DFT results

| crystal | symmetry | case | observed | theory | result |
|---|---|---|---|---|---|
| CrSiS3 | C2/m | - | - | HSE | theoretical minimum direct band gap 2.43 eV |
| Li2CuVSe2S2 | Cmm2 | - | - | r²SCAN | net magnetic moment μ 0.00 μ_B/atom |
| BeGaBO₄ | R3 | - | - | Slack's formula on r2SCAN's elastic constants | κ_lat at 300 K from Slack's equation 5.8 W/m-K |
| NH₄K₆Na₄Be₆In₄AlF₃₀ | R3m | - | - | r2SCAN+rVV10 | E_form -2.90 eV atom⁻¹ |
| W3B2C2 | P63/mmc | (10-11) surface | - | r²SCAN | work function Φ 4.86 eV |
| intermetallic PdCu₃Al₈ | Pm3̄m | - | - | r²SCAN | D_calc 4.42 g/cm^3; E_compound − E_competing phases 3 meV/atom; atomization energy per atom 4.03 eV atom⁻¹; total density of states (TDOS) at E_F 0.29 per eV per atom |
| lithium copper titanium oxide (Li₅Cu₃Ti₄O₁₂) | C2/m | - | - | r2SCAN+U | D_calc 4.22 g/cm^3; E_compound − E_competing phases 0 meV/atom |
| intermetallic Ni₃Cu₅Zn₅Ga₂ | P4mm | - | - | r²SCAN | D_calc 8.53 g/cm^3; atomization energy per atom 3.26 eV atom⁻¹; total density of states (TDOS) at E_F 0.386 per eV per atom |
| BePo | P6₃mc | temperature: 900, bands: hse06, carriers: electrons, doping: 19 | - | phonons at Γ and the response to a field (r2SCAN) | static dielectric constant used in AMSET 9.5; effective polar phonon energy 57 meV |
| indium molybdenum nitride (InMoN₂) | P3m1 | spin-orbit: if heavy | - | r2SCAN with the coupling to phonons | electronic heat capacity coefficient calculated with r2SCAN, after any correction for spin-orbit interaction 6.65 mJ/(mol K²) |
| potassium technetium oxide (K₃Tc₄O₁₂) | P4/mmm | spin-orbit: if heavy | - | r²SCAN | r2SCAN square-wire resistivity ρ (w = 8 nm, T = 300 K, any SOC correction included) 11.6 micro-ohm cm |
| AgAlP₂S₆ | P2/c | - | - | MPB, on r2SCAN with the gap of HSE06 | shortest wavelength with anomalous dispersion in a waveguide 654 nm |
| lead thorium oxide (Pb₃Th₅O₄) | P4/mmm | - | - | Meep, on r2SCAN | wire-grid polarizer extinction ratio at 365 nm 25.8 dB; wire-grid polarizer transmittance at 365 nm 65 % |
| MgNi3O7 | P-1 | temperature: 300, mass of: Mg, mass: 6.0 | - | Boltzmann equation in r2SCAN, with Mg's mass set to 6 | coherence fraction κ_C/(κ_P + κ_C) at 300 K from r2SCAN BTE calculations with one element's mass modified 1.06 %; four-phonon contribution to the total scattering rate of heat-carrying phonons at 300 K with one element's mass modified (BTE, r2SCAN) 3.1 %; phonon MFP at 50% κ_L accumulation at 300 K from the r2SCAN BTE with the atomic mass of one element modified 73.3 nm; κ_ph,a (300 K, r2SCAN BTE, modified mass for one atomic species) 60.33 W/m-K; b-direction κ_ph at 300 K from the Peierls–Boltzmann equation at the r²SCAN level, with one element assigned a different atomic mass 64.94 W/m-K; phonon thermal conductivity in the c direction at 300 K from the BTE with r2SCAN force constants and one element assigned a different mass 21.29 W/m-K |
| TiWGe2Si2 | F222 | - | - | Meep, on r2SCAN | wire-grid polarizer extinction ratio at 365 nm 52.8 dB; wire-grid polarizer transmittance at 365 nm 60 % |
| MgAl₂GeN₄ | Pmn2₁ | - | - | r2SCAN, for one domain at 0 K | absolute c-axis piezoelectric strain coefficient d_33 5.1 pC/N |
| Na3MgP | P4/nmm | spin-orbit: if heavy | - | phonons alone in r2SCAN, at 300 K | intrinsic (phonon-limited) resistivity ρ at 300 K 12.67 micro-ohm cm; r2SCAN electron mean free path at 300 K, including any spin-orbit correction 26.7 nm |
| chromium tantalum oxide (CrTaO₄) | P2/m | - | CrTaO4 (alloy, P42/mnm): shear modulus 107 GPa, Young's modulus 268 GPa | r2SCAN+U | shear elastic modulus 72 GPa; Young's modulus E 189 GPa |
| Al2SiSe | I-42d | - | - | r2SCAN+rVV10 | net magnetic moment μ 0.00 μ_B/atom |
| CdGa₂GeN₄ | Pmn2₁ | - | - | r2SCAN+rVV10 | bulk modulus B_0 184 GPa |
| CaZn₂Si₄As₆ | P3 | - | - | r²SCAN | E_form -0.14 eV atom⁻¹ |
| ThCuPSe | P3m1 | - | - | HSE | theoretical band gap 1.68 eV |
| Mg₃B₃C₃Bi | R3 | - | - | HSE | theoretical band gap 0.00 eV |
| WRhPd | Imm2 | - | - | r²SCAN | E_form -0.13 eV atom⁻¹ |
| ZrO(SeO₃) | P2₁2₁2₁ | - | - | r2SCAN+D4 | D_calc 4.33 g/cm^3; E_compound − E_competing phases 51 meV/atom |
| barium gold arsenide (Ba₂AuAs) | Fm3̄m | temperature: 300 | - | HSE | BTE-calculated κ_latt in the direction of easiest heat flow at 300 K (DFT-HSE06) 0.92 W/m-K; orientation-averaged phonon thermal conductivity at 300 K excluding phonon-isotope scattering (BTE with the HSE06 hybrid functional) 0.92 W/m-K; relative weight of the four-phonon channel in the scattering of phonons that carry heat, from HSE06-based Boltzmann transport at 300 K 14.8 %; Λ_50 at 300 K (phonon BTE, HSE06) 3.7 nm; HSE06 lattice thermal conductivity in the a direction at 300 K from the phonon BTE 0.92 W/m-K; κ_lat along the b axis at 300 K from the phonon Boltzmann equation in HSE06 0.92 W/m-K |
| Ga₄Ge₂As₄H₅BrCl₄ | P3m1 | gap: HSE06, wavelength: 589, thickness: 500 | - | r2SCAN with spin-orbit coupling, by independent particles and with the shift to HSE06's gap, where absorption reaches 1 per μm | E(α = 1 μm⁻¹) with SOC 1.45 eV |
| BS | P3̄m1 | carriers: electrons | - | PBEsol, with the gap widened to HSE06's | high-frequency dielectric constant with the band gap corrected to the HSE06 value 5.7; total (electronic + ionic) dielectric constant with the gap shifted to that of HSE06 6.0 |
| Sr₂Br₃F₁₃ | P1̄ | - | - | PBE0 | static dielectric constant ε_0 6.6 |
| Na3F2 | R-3m | - | - | r²SCAN | shear elastic modulus 11 GPa; Young's modulus E 30 GPa |
| Ag2ZnO2 | I4/mmm | - | - | HSEsol | net magnetic moment μ 0.00 μ_B/atom |
| V₂SiO₅ | P1̄ | - | - | r²SCAN | bulk modulus B_0 159 GPa |